DFT results

Q: What does r2SCAN give for BaMo4N5 (space group P4/mmm)?
A: The calculated electronic band gap is 0.0 eV.

Task: estimate the r2SCAN result for tetragonal Li2Ti3Pd2AuIn2Al (space group No. 119).
Answer: theoretical density 7.47 g cm⁻³, energy above the convex hull of competing phases 45 meV per atom and cohesive energy of the solid 3.88 eV/atom

Task: estimate the r2SCAN result for the (150) surface of Y3RuSe2 (space group Immm).
Answer: surface energy 0.7 J/m²

As measured, TlBi2 (P6/mmm) has a superconducting temperature of 6.2 K (by resistivity, magnetisation and heat capacity, on a polycrystal).
Task: estimate the isotropic Eliashberg theory in PBEsol result for hexagonal TlBi2 intermetallic (space group No. 191).
Answer: superconducting critical temperature T_c from the isotropic Eliashberg equations 4.5 K

Q: What does perturbation theory (r²SCAN) give for Bi2SeS2 (space group Pnma)?
A: The electronic relative permittivity ε_el provided to AMSET is 12.5.

Q: What does HSE06 give for Co4Ge3Sb6Se3 (space group R-3)?
A: The calculated electronic band gap is 0.8 eV.

Task: estimate the r2SCAN result for tetragonal scandium copper nitride (Sc2CuN) (space group No. 123).
Answer: V/N 14 Å³/atom

Q: What does r2SCAN give for rhombohedral cadmium indium titanium oxide (CdIn2TiO6) (space group No. 146)?
A: The CB to CB+1 separation ΔE at the CBM k-point is 0.84 eV, the minimum VB1–VB2 splitting over states near the VBM is 0.00 eV, the lowest hole effective mass in any crystal direction is 3.46 mₑ, the m_h* along the heaviest direction is 3.82 mₑ, the energy separation between the VBM and the opposite-spin valence band edge is 0.00 eV and the vertical energy spacing from the valence band edge to the next band below is 0.19 eV.

Q: What does HSE06 give for cubic KBaPbTaO6 (space group No. 216)?
A: The calculated minimum direct band gap is 3.27 eV, the theoretical density is 7.77 g cm⁻³ and the energy above the convex hull of competing phases is 12 meV per atom.

Q: What does LDA give for hexagonal Sc2Os3Al intermetallic (space group No. 194)?
A: The V/N is 16 Å³/atom.

Q: What does Boltzmann equation in PET-MAD, on a structure that the potential relaxed and DFT didn't give for monoclinic TlBaMg3V3O12 (space group No. 15) (temperature: 300)?
A: The relative coherence contribution to the lattice thermal conductivity at 300 K (BTE, machine-learned potential) is 40.58 %, the Γ_4ph/Γ_total of heat-carrying modes (300 K, BTE, ML potential) is 7.7 %, the phonon mean-free-path at a normalised accumulated thermal conductivity of 0.5 at 300 K (Peierls–Boltzmann equation, ML interatomic potential) is 4.9 nm, the phonon thermal conductivity along a at 300 K from the BTE with MLIP force constants is 1.34 W/m-K, the κ_ph,b (300 K, MLIP + BTE) is 1.10 W/m-K and the lattice thermal conductivity κ_L in the c direction at 300 K from the phonon BTE with a machine learning interatomic potential is 1.63 W/m-K.

Q: What does r2SCAN give for cubic ordered Hf1.5Ti0.5Ni (space group No. 227)?
A: The bulk modulus is 142 GPa.

Q: What does r2SCAN give for triclinic Cs2CuVTe3S (space group No. 2)?
A: The bulk modulus is 14 GPa.

Task: estimate the r2SCAN result for cubic strontium germanide (Sr2Ge) (space group No. 225).
Answer: G 19 GPa and Young's modulus E 48 GPa

Q: What does r²SCAN+rVV10 give for tetragonal BaCu2SiTe4 (space group No. 121)?
A: The V/N is 29 Å³/atom.

Task: estimate the phonons alone in PBEsol, at 300 K result for trigonal potassium zirconium nitride (KZr11N12) (space group No. 164).
Answer: electron mean free path λ (300 K) 4.4 nm

Task: estimate the r2SCAN result for wurtzite-derived ZnSiN2.
Answer: maximum directional lattice thermal conductivity at 300 K from the Boltzmann transport equation with r2SCAN 60.26 W/m-K and lattice thermal conductivity enhancement on isotopic purification at 300 K (r2SCAN) 3.4 %

Task: estimate the r2SCAN result for cubic niobium molybdenum carbide (Nb3MoC4) (space group No. 221).
Answer: bulk modulus 320 GPa

Q: What does r²SCAN, for the best-conducting or the mean polarisation give for rock-salt LuTe (space group Fm-3m)?
A: The energy ħω_pl of the lowest plasma resonance (highest-conductivity or mean polarisation) is 2.64 eV.

Task: estimate the r²SCAN+DMFT at 600 K with a fixed double counting, paramagnetic, with an assumed rate for phonons result for orthorhombic titanium iron aluminum silicide (Ti2Fe7Al2Si) (space group No. 71) (double counting: fixed, bands: r2scan, kelvin: 600) (remark: with mostly assumed scattering).
Answer: DMFT-calculated specific electrical resistance at 600 K 1311 μΩ-cm and Seebeck coefficient S at T = 600 K from dynamical mean-field theory 35 μV K⁻¹

Q: What does r2SCAN give for Ti2Be2C3 (space group P-3m1)?
A: The ħω_p (r²SCAN) is 3.03 eV, the 300 K resistivity of 8-nm-wide square nanowires calculated with the r²SCAN functional is 34.7 μΩ-cm, the electrical resistivity due to phonon scattering at 77 K, calculated with Ziman's formula and the r2SCAN functional is 0.56 μΩ-cm, the Drude relaxation time at 300 K (r2SCAN) is 33.1 fs, the temperature coefficient of the phonon-limited resistivity at 300 K is 0.566 % per K and the r2SCAN electrical resistivity anisotropy ratio (max/min) is 3.69.

Task: estimate the r2SCAN result for tetragonal silver beryllium tin sulfide (Ag2BeSnS4) (space group No. 82).
Answer: G 20 GPa and Young's modulus E 55 GPa

Task: estimate the r2SCAN result for hexagonal LaCu2Al3 intermetallic (space group No. 191).
Answer: G 64 GPa and Young's modulus E 158 GPa

Q: What does HSE06 give for Al2GeTe (space group I-42d)?
A: The calculated electronic band gap is 1.6 eV.

Task: estimate the r²SCAN+rVV10 result for tetragonal Li2CuBN2 (space group No. 136).
Answer: formation energy -0.7 eV/atom

Task: estimate the r2SCAN result for a (10-10) slab of hexagonal technetium silicide (Tc5Si3) (space group No. 193).
Answer: work function Φ 4.9 eV

Task: estimate the r²SCAN, for the best-conducting or the mean polarisation result for triclinic magnesium titanium nitride (Mg2Ti8N11) (space group No. 2) (remark: above a zero of ε1 at 1.40 eV that is too damped to count).
Answer: energy ħω_pl of the lowest plasma resonance (highest-conductivity or mean polarisation) 11.73 eV

Task: estimate the r2SCAN result for orthorhombic titanium tantalum oxide (TiTaO4) (space group No. 35).
Answer: theoretical density 7.22 g cm⁻³, energy above the convex hull of competing phases 19 meV per atom, cohesive energy of the solid 7.13 eV/atom and D(E_F) 0.15 per eV per atom

Task: estimate the r2SCAN result for CuAu-type In0.5Ga0.5P.
Answer: net magnetization 0.0 μB per atom

Task: estimate the HSE06 result for TlCu2NbS4 (space group Ama2).
Answer: formation energy -0.7 eV/atom

Task: estimate the r2SCAN result for BaYAlTiO6 (space group Cm).
Answer: net magnetization 0.0 μB per atom

Q: What does r2SCAN give for the cubic ordered Ba0.5Ca0.5Ir2 (1 0 0) surface (space group No. 216)?
A: The surface energy is 1.1 J/m².